Calculated properties

| Crystal | Space group | Case | Functional | Remark | Result | measured |
|---|---|---|---|---|---|---|
| Hf3S2Se3Te | P3m1 | -0.8% biaxial strain in the (0001) plane | r2SCAN+D3(BJ) | - | lattice constant a 3.710 Å; lattice constant c 18.71 Å; density 7.178 g/cm³; mean distance to the nearest neighbour 2.628 Å; shortest distance from S to its first shell of neighbours 2.545 Å; longest distance from S to its first shell of neighbours 2.549 Å | - |
| tetragonal N₂NbZr | P4/mmm | - | HSE06 | - | density of states within about 0.4 eV of the Fermi level 0.393 states/eV per atom | - |
| tetragonal Ag₂GaIn | P4/mmm | at the lattice parameters of Mg₂InGa | r²SCAN | - | calculated band gap 0.0 eV | - |
| tetragonal InMg₅Si | P4/mmm | - | SevenNet-0 (machine-learned potential) | - | bulk modulus 41 GPa | - |
| tetragonal GeP₄SnZn₂ | I-4 | - | vdW-DF3-opt1 | - | volume 21 Å³ per atom | - |
| tetragonal AuPtY₂ | P4/mmm | - | PET-OMat-S (machine-learned potential) | - | formation energy -1.0 eV per atom | - |
| orthorhombic O₄RuV | Cmmm | - | CHGNet 0.3.0 (machine-learned potential) | doubtful: it relaxed to a cell whose proportions differ from the given one's by over 8% | lowest optical phonon at the zone centre (negative if imaginary) 80.29 cm⁻¹ | - |
| trigonal AlLuSi₂ | P-3m1 | - | PBEsol | - | bulk modulus 88 GPa | - |
| monoclinic thallous telluride (Tl₂Te) | C2/m | at the lattice parameters of In₂Te | PBEsol | - | density of states within about 0.2 eV of the Fermi level 0.265 states/eV per atom | - |
| trigonal O₆Os₂Sr | P-31m | biaxial ε∥ = +1.5%, (0001) plane | r²SCAN | - | strain normal to the (0001) plane -2.083 % | - |
| Sr2In | I4/mmm | - | rSCAN | - | formation energy -0.4 eV per atom | - |
| hexagonal Al₃CoGe₂Nb₃ | P-62m | - | HSE12 | - | volume 15 Å³ per atom | - |
| triclinic Hg₆S₅Se | P1 | - | rVV10 | - | volume 26 Å³ per atom | - |
| tetragonal AlCuPdZn | P4mm | - | LDA | - | density of states within about 0.2 eV of the Fermi level 0.286 states/eV per atom; mean Fermi velocity 9.734 10⁵ m/s | - |
| TaPt2S3Se3 | P3m1 | -0.8% uniaxial strain along [1-100] | HSE06+D3(BJ) | - | density of states within about 0.2 eV of the Fermi level 0.197 states/eV per atom; energy relative to the unstrained cell 0.480 meV/atom; uniaxial stress, positive in tension -1.098 GPa | - |
| CsRb3Se2 | P-4m2 | - | r²SCAN | - | volume 45 Å³ per atom | - |
| orthorhombic HgMg₂Se₄Zn | Pmm2 | - | mBEEF | - | formation energy -0.9 eV per atom | - |
| monoclinic Mo₂S₃Se | Pm | - | r2SCAN+rVV10 | - | lowest optical phonon at the zone centre (negative if imaginary) 133.1 cm⁻¹ | - |
| Sr2ThLi2Se5 | C2/m | - | PBEsol | - | mean electron effective mass 0.50 electron masses | - |
| trigonal Re₃S₅Te₃Ti | P3m1 | - | HSE06+D3(BJ) | - | calculated band gap 0.0 eV | - |
| orthorhombic O₄Y₂Zn | Cmcm | - | r²SCAN | - | hole mass (harmonic mean over directions) 1.241 m_e | - |
| gamma-trisilicon tetranitride | - | biaxial ε∥ = +2%, (111) plane | HSE06 | - | volume 8 Å³ per atom | unstrained Si3N4 (P63/m): volume 10.39 Å³/atom (200 K, diffraction) |
| trigonal CaO₆PtW | P312 | at the lattice parameters of SrPtWO₆ | PBEsol | - | calculated band gap 1.9 eV | - |
| hexagonal molybdenum mononitride (MoN) | P6₃/mmc | +1.5% [0001] uniaxial strain | r²SCAN | - | resistivity at 300 K 19 μΩ cm | - |